We ran DFT (r2SCAN) on He in an interstitial position in cubic TiAl3 and found that its E_b of one added He atom is -3.47 eV, its effective volume of one added helium atom is 8.5 Å^3 and its change in total magnetic moment of the cell on adding one He atom is 0.00 Bohr magnetons.
When tetragonal UPd2Si2 (uranium palladium silicide) (I4/mmm) is calculated with DFT (r2SCAN), the volume is 17.2 Å³ per atom. In experiments on it, the volume is 17.67 Å³/atom (diffraction).
When Ba3Ge2O7 (I4/mmm) is calculated with DFT (r2SCAN), the shear elastic modulus is 65 GPa and the elastic modulus is 166 GPa.
When tetragonal Mg7MoBe8Si16P32 (I-4) is calculated with DFT (r2SCAN), the crystallographic density D_x is 2.47 g/cm³, the energy above the convex hull of competing phases is 89 meV per atom and the cohesive energy is 4.01 eV atom⁻¹.
When monoclinic CaZrGe2O7 (C2) is calculated with hybrid DFT (HSE06), the calculated minimum direct band gap is 6.05 eV, the bandgap calculated with spin–orbit coupling (SOC) is 6.05 eV, the crystallographic density D_x is 4.36 g/cm³ and the energy above the convex hull of competing phases is -16 meV per atom.
We ran r2SCAN+U on a neutral Ni vacancy in CaNiGe2O6 (C2/c) and found that its ΔM_tot per vacancy is 4 Bohr magnetons.
We ran hybrid DFT (HSE06) on RbNb(PO4)2 (C2/m) and found that its net magnetization is 0.00 μB per atom.
When NiAsO3 (P1) is calculated with r2SCAN+U, the volume is 12.0 Å³ per atom.